## MoRu8 in I4/mmm, (301) surface
DFT (r2SCAN) results
work function: 4.90 eV

## Ba2ZnTeO6 in C2/m
r²SCANh results
electronic permittivity: 3.77
lowest optical vibration at Γ: 46 cm⁻¹
highest vibration at Γ, with the longitudinal shift: 768 cm⁻¹

## La(CN2)Br in P2_1/m, no. 11
DFT (r2SCAN) results
lattice thermal conductivity in its best direction at 300 K by the Boltzmann equation in r2SCAN: 4.34 W/(m K)

## Zr3NiO in Cmcm, no. 63
DFT (r2SCAN) results
magnetic moment: 0.00 μB/atom

## Sc7As2Te2 in Imm2
r²SCAN+rVV10 results
density: 4.97 g/cm³
energy above competing phases: 52 meV/atom
cohesive energy: 4.78 eV/atom
states at Fermi level: 0.50 per eV per atom

## SrCaCd in P4/nmm, no. 129
r²SCAN+rVV10 results
shear modulus: 14 GPa
Young's modulus: 34 GPa

## Sr3Al3N5 in P-1, no. 2, temperature: 300, mass of: Sr, mass: 40.1
Boltzmann equation in r²SCAN, with Sr's mass set to 40.1 results
mean lattice thermal conductivity at 300 K by the Boltzmann equation in r2SCAN, with one element's mass changed: 7.32 W/(m K)
lattice thermal conductivity in its best direction at 300 K by the Boltzmann equation in r2SCAN, with one element's mass changed: 8.81 W/(m K)
lattice thermal conductivity in its worst direction at 300 K by the Boltzmann equation in r2SCAN, with one element's mass changed: 6.47 W/(m K)
ratio of the best direction's lattice thermal conductivity to the worst's at 300 K by the Boltzmann equation in r2SCAN, with one element's mass changed: 1.36
mean lattice thermal conductivity with one isotope of each element at 300 K by the Boltzmann equation in r2SCAN, with one element's mass changed: 7.33 W/(m K)
mean width of the phonons, as a share of their frequency, at 300 K by the Boltzmann equation in r2SCAN, with one element's mass changed: 1.20 %

## Ti4Os5Al in P4/mmm, no. 123
DFT (r2SCAN) results
volume: 14.4 Å³/atom

## Fe5Ir3 in Cmmm, no. 65
r²SCAN+rVV10 results
formation energy: -0.16 eV/atom

## Sc2GeSe in I41/amd, temperature: 300, grain: 20
Boltzmann equation in the hybrid HSE06 results
remark: without scattering by electrons; metallic, and in good metals electrons carry most of the heat; the lattice part leaves out scattering by electrons, so may be too high
mean lattice thermal conductivity at 300 K by the Boltzmann equation in HSE06: 22.33 W/(m K)
lattice thermal conductivity in its worst direction at 300 K by the Boltzmann equation in HSE06: 15.79 W/(m K)
ratio of the best direction's lattice thermal conductivity to the worst's at 300 K by the Boltzmann equation in HSE06: 1.62
mean lattice thermal conductivity in HSE06 at 300 K in grains of 20 nm: 8.11 W/(m K)

## Ca2Pd3 in R-3m, spin-orbit: if heavy
isotropic Eliashberg theory in r²SCAN results
superconducting temperature by isotropic Eliashberg theory: 0.0 K

## CsK2Ag3As2 in R-3m, no. 166, (0001) slab
r²SCAN+rVV10 results
remark: may be polar
surface energy: 0.52 J/m2

## Mg3ZnS4 in Pmn21
DFT (r2SCAN) results
magnetic moment: 0.00 μB/atom

## W2O3I4 in C2/m, no. 12
hybrid DFT (HSE06) results
theoretical band gap: 0.00 eV

## Ba4Hf3O10 in I4/mmm, no. 139
DFT (r2SCAN) results
density: 7.86 g/cm³
energy above competing phases: 0 meV/atom
cohesive energy: 6.83 eV/atom

## α-MnSe in Fm-3m
DFT (r2SCAN) results
magnetic moment: 0.00 μB/atom

## samarium pyrosilicate in P2_1/c, no. 14, wavelength: 193, thickness: 2000, diameter: 50, bias: 3, gap: HSE06, bands: semilocal, electron mobility: 19
a device simulation on DFT inputs results
remark: with an input set by hand
mobility of electrons in the photodiode: 19.0 cm²/(V s)

## FeGa2O4 in Imma, no. 74, start: HSE06
spin-polarised G0W0@HSE06 results
margin from the conduction edge up to the lowest empty d level by G0W0 from HSE06: 2.95 eV

## TbAgPd6O8 in Pm-3, no. 200
DFT (r2SCAN) results
density: 8.89 g/cm³
energy above competing phases: 17 meV/atom

## Cs2CdSnTe4 in I-42m, no. 121
DFT (r2SCAN) results
lattice thermal conductivity along a at 300 K by the Boltzmann equation in r2SCAN: 0.50 W/(m K)
lattice thermal conductivity along b at 300 K by the Boltzmann equation in r2SCAN: 0.50 W/(m K)
lattice thermal conductivity along c at 300 K by the Boltzmann equation in r2SCAN: 1.24 W/(m K)
free path beyond which half of the heat is carried at 300 K by the Boltzmann equation in r2SCAN: 11.3 nm
mean lattice thermal conductivity with one isotope of each element at 300 K by the Boltzmann equation in r2SCAN: 0.75 W/(m K)
share of the heat-carrying phonons' scattering that is by four-phonon collisions at 300 K by the Boltzmann equation in r2SCAN: 11.6 %

## BaCu(AsO4)F in P2_12_12_1, no. 19
Boltzmann equation in r²SCAN+U results
remark: without scattering by spins
ratio of the lattice thermal conductivity in r2SCAN+U at 300 K in the best direction to that in the worst: 1.54
lattice thermal conductivity in r2SCAN+U at 300 K in the worst direction: 1.05 W/(m K)
mean lattice thermal conductivity at 300 K by the Boltzmann equation in r2SCAN+U: 1.41 W/(m K)

## Fe3Ni2 in P4/mmm
DFT (r2SCAN) results
density: 8.36 g/cm³
energy above competing phases: 18 meV/atom
cohesive energy: 4.73 eV/atom
states at Fermi level: 0.67 per eV per atom

## LaPr3Al4O12 in R32
hybrid DFT (HSE06) results
remark: 4f levels left out
theoretical band gap: 5.41 eV

## calcium ferrite-type CaAl2O4 in Pnma
DD-r²SCANH results
theoretical band gap: 8.43 eV

## La4Sn2O in I4/mmm, no. 139
DFT (r2SCAN) results
formation energy: -1.49 eV/atom

## sodium metatantalate in C2/m, no. 12
r²SCAN+U results
volume: 13.9 Å³/atom
experiment: NaTaO3 (Pnma): volume = 12.54 Å³/atom (diffraction)

## Si2S in Cmcm, no. 63
HSE06, intrinsic part, bands filled at 300 K results
spin Hall conductivity in HSE06: 0 ħ/e S/cm
spin Hall conductivity in HSE06 with the spin along its own flow: 0 ħ/e S/cm

## Mg2ZnS3 in Cc
r²SCAN+rVV10 results
hydrostatic piezoelectric coefficient: 0.0 pC/N
largest piezoelectric shear coefficient: 8.5 pC/N
largest coupling of a shear thickness vibration: 3.8 %
sensing figure of a clamped film: 4.9 GV/m

## orthorhombic cadmium diphosphide
r²SCAN+rVV10 results
density: 4.18 g/cm³
energy above competing phases: -29 meV/atom
cohesive energy: 2.98 eV/atom
experiment: density = 4.19 g/cm³ (α, single crystal, directly measured density)

## TlCuMnS2 in I-4m2
DFT (r2SCAN) results
shear modulus: 17 GPa
Young's modulus: 46 GPa

## CeHf7O16 in P1, no. 1, (011) slab
r²SCAN+rVV10 results
surface energy: 1.55 J/m2

## AsIO5 in Cc, no. 9, (111) slab
DFT (r2SCAN) results
surface energy: 0.35 J/m2